Computed values

Formula  Space group  System  Method  Volume [Å³ per atom]  experiment
C18H10Cl2O2S2  No. 2  -  HSE06+D3  11.5  volume 11.20 Å³/atom (130 K, diffraction)
Na2CuSnCl6  No. 146  at a pressure of 1 GPa  DFT (PBEsol)  22.8  -
LuBiH2O2S2  No. 6  -  DFT (PBEsol)  15.6  -
IrRu8  I4/mmm  -  HSEsol  13.1  -
CH3Cl  No. 36  at a pressure of 6 GPa  rVV10  8.9  -
LiTa3O8  P21/c  -  MACE-MPA-0 (machine-learned potential)  11.9  LiTa3O8 (C2/c): volume 11.41 Å³/atom (diffraction)
NbCo3Ge2  No. 123  -  SevenNet-0 (machine-learned potential)  12.8  -
ScCuPb  No. 189  -  PET-MAD-S 1.6 (machine-learned potential)  19.9  -